First-principles data

Crystal & Space group & Case & Functional & Calculated electronic band gap [eV] & experimental value \\
\hline
AlAsSZn & R3m & - & GGA-PBEsol & 1.16 & - \\
half-Heusler GePtTi & F-43m & (110) in-plane biaxial strain of -3% & N12-SX & 1.55 & - \\
Cu2ZnGeTe2Se2 & P1 & - & HSE06 & 0.86 & - \\
Mo4NbV & P-3m1 & - & HSE06 & 0.00 & - \\
AlN & Fm-3m & (001) in-plane biaxial strain of +0.5% & r²SCAN & 5.42 & unstrained AlN (wurtzite, P63mc): band gap 5.9 eV (300 K) \\
LaNaO2 & R-3m & - & GGA-PBEsol & 1.93 & - \\
Al4O7Sr & C2/c & +2% uniaxial strain parallel to [010] & HSE06 & 5.40 & Al4O7Sr (C2/c): optical gap 5.11 eV (powder, doped with 15% Dy3+, combustion synthesis, UV absorption) \\
C7Ge4Sn & P3m1 & - & HISS & 0.00 & - \\
Co2NiPt & I4/mmm & - & PBEsol+DMFT & 0.00 & - \\
AlBrO4Sb2 & P4/mmm & - & LDA & 1.20 & - \\
Ba2Tl2O5 & Ima2 & -2.4% biaxial strain in the (001) plane & HSE06 & 0.19 & - \\
Cl2Sn & C2/m & - & GW (G₀W₀@r²SCAN) & 3.31 & Cl2Sn (Pnma): band gap 3.9 eV (300 K, diffuse reflectance) \\
chalcopyrite As2CdSn & I-42d & - & SG4 & 0.00 & band gap 0.26 eV (chalcopyrite, 0 K) \\
MgZnO2 & P3m1 & +1% biaxial strain in the (0001) plane & r²SCAN & 2.12 & Mg0.5Zn0.5O (alloy): band gap 4.5 eV (film) \\
Ca2KP2Rb & P4mm & - & HSE06 & 2.27 & - \\
Mo5Sn & Cmmm & cell parameters taken from Ta5Sn & LDA & 0.00 & - \\
AgCu & R-3m & cell parameters taken from PtCu & WC & 0.00 & - \\
CaSe & F-43m & - & GW (G₀W₀@r²SCAN) & 4.72 & CaSe (phase not stated): band gap 3.85 eV (2 K, indirect, X-Γ) \\
SnPb2CGe2 & I-4m2 & +1.8% shear strain between [001] and [110] & GGA-PBEsol & 0.00 & - \\
RbSe2Ta & P-6m2 & - & GW (G₀W₀@HSE06) & 1.03 & - \\
MgSe2 & Pnnm & on the lattice of MgTe2 & GLLB-SC & 1.80 & - \\
MoCu3 & P63/mmc & - & HSE06 & 0.00 & - \\
Co2TeY2 & P-6m2 & - & GGA-PBEsol & 0.00 & - \\
As2CsKMg2 & P4mm & - & HSE06 & 1.71 & - \\
RuCoNiAl3 & P4mm & +2% biaxial strain in the (001) plane & r²SCAN+rVV10 & 0.00 & - \\
AgBa2LiSb2 & P-6m2 & - & mTASK & 1.29 & - \\
La2Cu2Sn & Cmmm & - & LDA & 0.00 & - \\
B4CaY & P6/mmm & - & rev-vdW-DF2 & 0.00 & - \\
Au2Ca2F2SeTe & P4mm & - & r²SCAN & 0.58 & - \\
Al3As4In & Pm & cell parameters taken from InAl3P4 & LDA & 1.14 & - \\
orthorhombic SSn & Pnma & (010) in-plane biaxial strain of +2.4% & ωB97X & 5.53 & unstrained SSn (orthorhombic layered, Pnma): band gap 1.15 eV (80 K, optical absorption) \\
AlGaIn3P5 & Cm & pressure: 2 GPa & DD-RSH-CAM & 2.15 & - \\